[WC] ZrIrBi (space group F4̄3m): calculated VBM–CBM gap = 0.3 eV
[DD-PBE0] Cu₂CdSiSe₄ (space group Pmn2₁): calculated VBM–CBM gap = 1.3 eV
[DFT (PBEsol)] Si2C (space group I-4m2): calculated VBM–CBM gap = 0.0 eV
[HSEsol] ScIr2In (space group Fm-3m): calculated VBM–CBM gap = 0.0 eV
[DFT (PBEsol)] GePtO₄ (space group I4₁md): calculated VBM–CBM gap = 0.8 eV
[AM05] C40 CrSi₂, -2% biaxial strain in the (0001) plane: calculated VBM–CBM gap = 0.4 eV; vs measured: unstrained CrSi2 (P6222): band gap 0.35 eV
[DFT (PBEsol)] R-phase BiFeO₃, -3% biaxial strain in the (0001) plane: calculated VBM–CBM gap = 0.7 eV
[vdW-DF-cx] cubic Sr₂Si, +1.6% biaxial strain in the (001) plane: calculated VBM–CBM gap = 0.8 eV